Calculated properties

When Rb₂Mn₃O₇ [P-42₁m] is calculated with PBE+U, the net magnetization is 0.8 μB/atom.
When spinel ZnCr2S4 [Fd-3m] (-1% uniaxial strain along [001]) is calculated with DFT-r2SCAN, the net magnetization is 0.9 μB/atom. When unstrained ZnCr2S4 (Fd-3m) is measured, the saturation moment per atom is 0.8571 μB (single crystal, in a saturating field, 1.5 K, pulsed-field magnetisation).
We ran LAK on La2Co2AlAs [P4mm] and found that its net magnetization is 0.3 μB/atom.
When CoSe₂ [Pa-3] (keeping the CoTe₂ lattice) is calculated with DFT (LDA), the net magnetization is 0.3 μB/atom.
When PtCoPd [Imm2] is calculated with LDA (VWN), the net magnetization is 0.9 μB/atom.
When CsMn₂P₂ [I4/mmm] (-1.6% biaxial strain parallel to (001)) is calculated with DFT (LDA), the net magnetization is 0.7 μB/atom.
When Co3Ni3Cd2N2 [Pmmm] is calculated with DFT-PBEsol, the net magnetization is 0.3 μB/atom.
We ran rSCAN on Fe₃SO₆ [R3] and found that its net magnetization is 0.4 μB/atom.
When La₂V₃Ni₉As₇ [P-6] is calculated with DFT-PBE, the net magnetization is 0.0 μB/atom.
We ran DFT-PBE on inverse Heusler Mn₂CoSi (remark: doubtful) and found that its net magnetization is 0.8 μB/atom.
We ran DFT-r2SCAN on YMnF6 [P42/mcm] and found that its net magnetization is 0.5 μB/atom.
When a sheet of VSSe (on the lattice of TiSSe) is calculated with DFT (LDA), the net magnetization is 0.3 μB/atom.
We ran DFT-PBE on Fe3Zn6Al4 [P63/mmc] and found that its net magnetization is 0.0 μB/atom.
When La₂RuAlO₆ [P4/mmm] is calculated with DFT-PBEsol, the net magnetization is 0.0 μB/atom.
We ran LDA+U on BaSrMn₂O₆ [P-6m2] (+1.2% axial strain in the [1-100] direction) (remark: not the ground state) and found that its net magnetization is 0.6 μB/atom.
When CuWO₄ [P-1] (-0.5% axial strain in the [010] direction) is calculated with DFT-PBE (remark: doubtful), the net magnetization is 0.2 μB/atom.